First-principles data

At the DFT (PBE) level, NiMn2WO6 (space group R3) shows a formation energy of -1.53 eV per atom. According to r²SCAN+U, LaMn3Cr4O12 (space group P1) has a formation energy of -2.40 eV per atom. According to r²SCAN+U, BiMnO3 (space group R3) has a formation energy of -1.68 eV per atom. According to DFT (r2SCAN), LiCu(BF4)F2 (space group C2/m) has a formation energy of -2.68 eV per atom. When MnBr2 (hexagonal, P-3m1) is measured, the formation enthalpy is -384.9 kJ/mol (298 K). At the r²SCAN+rVV10 level, MnBr2 (space group C2/m) shows a formation energy of -1.20 eV per atom. At the r²SCAN+U level, Cs2Co2O5 (space group I213) shows a formation energy of -1.20 eV per atom. According to DFT (r2SCAN), Ba2Mn3As4 (space group Amm2) has a formation energy of -0.99 eV per atom. At the DFT (r2SCAN) level, UBN (space group Cmcm) shows a formation energy of -1.22 eV per atom. In the lab, Co2MnSi (Fm-3m) shows a formation enthalpy of -169.6 kJ/mol (powder, 298 K, high-temperature direct synthesis calorimetry). According to DFT (PBE), Co2MnSi (space group Pm-3m) has a formation energy of -0.34 eV per atom. According to hybrid DFT (HSE06), Li5CuS3 (space group Imm2) has a formation energy of -1.27 eV per atom. According to DFT (PBE), YSc3O5 (space group Cmcm) has a formation energy of -3.22 eV per atom. According to r²SCAN+rVV10, Ag3AuS2 (space group R-3m) has a formation energy of -0.02 eV per atom. At the r²SCAN+rVV10 level, W3Se4Br2Cl2 (space group Cm) shows a formation energy of -0.74 eV per atom. According to DFT (r2SCAN), CaMnGa2Ge (space group P4/nmm) has a formation energy of -0.47 eV per atom. According to r²SCAN+D4, SiI2F2 (space group P21/m) has a formation energy of -1.85 eV per atom. According to r²SCAN+U, Rb2CoO3 (space group C2/m) has a formation energy of -1.36 eV per atom. As measured, FeSe (phase not stated) has a formation enthalpy of -16.5 kcal/mol (298 K, precipitated). According to DFT (r2SCAN), FeSe (space group Pnma) has a formation energy of -0.28 eV per atom. According to DFT (r2SCAN), Ce2Ni2Al (space group P4/mbm) has a formation energy of -0.42 eV per atom. At the DFT (r2SCAN) level, OsSbTe (space group P21/c) shows a formation energy of -0.14 eV per atom. According to DFT (PBE), Sc2B3C9 (space group Pm) has a formation energy of -0.23 eV per atom. At the r²SCAN+U level, AgNiO2 (space group C2/m) shows a formation energy of -0.76 eV per atom. According to DFT (r2SCAN), LiSc2NbO6 (space group R3) has a formation energy of -3.30 eV per atom. At the hybrid DFT (HSE06) level, Cs2PdF5 (space group P4/mmm) shows a formation energy of -2.25 eV per atom. According to DFT (r2SCAN), K4VP2I2 (space group P42/m) has a formation energy of -1.07 eV per atom.